DFT results

r²SCAN run on tetragonal GaTiZr (P4/nmm) finished: bare intraband plasma frequency ħω_p = 3.89 eV, minimum unscreened plasma energy over polarizations = 2.49 eV, lowest volume plasmon energy E_p = 16.17 eV, solar absorptance of an opaque sample = 46 %, visible transmittance T_vis at a film thickness of 10 nm = 29 %, hyperbolic bandwidth = 0.00 eV
r²SCAN+rVV10 run on C16H15N3OS (P-1) finished: hole effective mass at 25° from [10−1] = 19 m₀, effective mass of holes at 10° to the b-axis = 38 m₀
r²SCAN run on tetragonal InRh2Y3 (P4/mmm) finished: NN Y–Rh separation = 2.94 Å, NN Y–In separation = 3.31 Å
r²SCAN run on orthorhombic ZnPt3Ba4 (Pmm2) finished: bare intraband plasma frequency ħω_p = 2.84 eV, minimum unscreened plasma energy over polarizations = 2.05 eV, lowest volume plasmon energy E_p = 6.61 eV, solar absorptance of an opaque sample = 55 %, visible transmittance T_vis at a film thickness of 10 nm = 34 %, hyperbolic bandwidth = 0.00 eV
r²SCAN run on C40 niobium disilicide finished: elastic shear modulus = 151 GPa, modulus of elasticity in tension = 356 GPa, Poisson's ratio = 0.18, calculated density = 5.67 g cm⁻³, bulk modulus = 182 GPa, A^U = 0.05 [experiment: shear modulus = 153.2 GPa (single crystal, resonant ultrasound spectroscopy), Young's modulus = 362 GPa, Poisson's ratio = 0.183 (single crystal, resonant ultrasound spectroscopy), density = 5.7 g/cm³ (X-ray), bulk modulus = 191.5 GPa (single crystal, resonant ultrasound spectroscopy)]
r²SCAN run on orthorhombic TiPt2Si (Cmcm) finished: per-atom electron population of the occupied Pt(5d) states = 8.9, platinum 5d band centre (filled states only, Fermi level at zero) = -4.56 eV, per-atom electron population of the occupied Ti(3d) states = 2.8, titanium 3d band centre (filled states only, Fermi level at zero) = -2.42 eV, per-atom electron population of the occupied Si(3p) states = 3.0, silicon 3p band centre (filled states only, Fermi level at zero) = -5.21 eV
r²SCAN run on YFe4Ga8 (I4/mmm) finished: relative change in magnetic moment per unit volumetric strain, (dM/M)/(dV/V) = 1.23, bulk modulus = 105 GPa
r²SCAN run on tetragonal TaTiGaO6 (P42nm) finished: conduction-band density-of-states effective mass = 1.4 m₀, CB effective density of states at room temperature = 3.9e+19 cm⁻³, energy separation between the two lowest conduction bands = 0.45 eV, hole eff. mass = 1.8 m₀, m_dh* = 1.8 m₀, effective DOS N_v (T = 300 K) = 6.2e+19 cm⁻³